DFT results

When Ca1 O5 Pb1 S1 Ti2 (No. 38) is calculated with HSE06 hybrid DFT, the calculated bandgap is 2.9 eV.
We ran HSE06@PBE on Ba2BiTaO6 (R-3) and found that its calculated bandgap is 3.7 eV. As measured, Ba2BiTaO6 (R-3) has a band gap of 3.2 eV (film, 40 nm, optical absorption).
When Ir1 Mo1 Pt1 W1 (No. 25) (uniaxial strain ∥ [001]: -2%) is calculated with r2SCAN meta-GGA, the calculated bandgap is 0.0 eV.
When N3 V2 Zr1 (No. 139) is calculated with LAK, the calculated bandgap is 0.0 eV.
When alpha-silicon nitride ((0001) biaxial strain, ε = -0.5%) is calculated with HSE06@PBE, the calculated bandgap is 6.2 eV. Measurements on unstrained Si3N4 (P31c) find an optical gap of 5.6 eV (powder, diffuse reflectance edge).
We ran MS2 on a 2D slab of carbon (C) and found that its calculated bandgap is 0.0 eV.
When Cd1 Mg4 S3 Se2 (No. 160) is calculated with DFT-LDA, the calculated bandgap is 2.2 eV.
When Mn2P (P-62m) (spins ferromagnetic) is calculated with revTPSS, the calculated bandgap is 0.0 eV. As measured, Mn2P (P-62m) has a band gap of 0 eV (a metal, no gap).